At the r2SCAN level, CuAgCdGeS3Se (P1, #1) shows a calculated bandgap energy of 0.6 eV.
According to HSE06, NiO (nickel oxide) (R-3m, #166) has a calculated bandgap energy of 4.5 eV. In experiments on NiO (R-3m), the band gap is 4.0 eV (powder, O K-edge x-ray emission and absorption).
According to MACE-MPA-0 (machine-learned potential), Mg2PtAg (Fm-3m, #225) has a mean atomic volume of 17 Å³/atom.
At the r2SCAN level, HgBe2S2Se (R3m) (remark: without LO-TO splitting) shows a highest optical phonon frequency at Γ of 597 1/cm.
According to r2SCAN, Al5PSb4 (R3m, #160) (P = 3 GPa) (remark: without LO-TO splitting) has a highest optical phonon frequency at Γ of 442 1/cm.
At the PET-OMAD-S (machine-learned potential) level, zinc-blende SiGe (F-43m, #216) (+3.6% equibiaxial strain in (111)) shows an energy relative to the unstrained structure of 28.24 meV atom⁻¹ and an average in-plane stress (tensile positive) of 5.563 GPa.
At the RPA@r2SCAN level, HgBiAs (R3m, #160) (remark: doubtful: it includes the strain energy of another functional's geometry) shows a formation enthalpy of 0.1 eV per atom.
At the r2SCAN+rVV10 level, Mo2MnS2Se4 (P3m1, #156) (remark: not the ground state; doubtful: two programs disagree under rVV10) shows a DOS within ~0.2 eV of E_F of 0.193 states/eV per atom, a spin polarisation near the Fermi level of 87.24 % and a maximum local spin moment of 3.331 Bohr magnetons.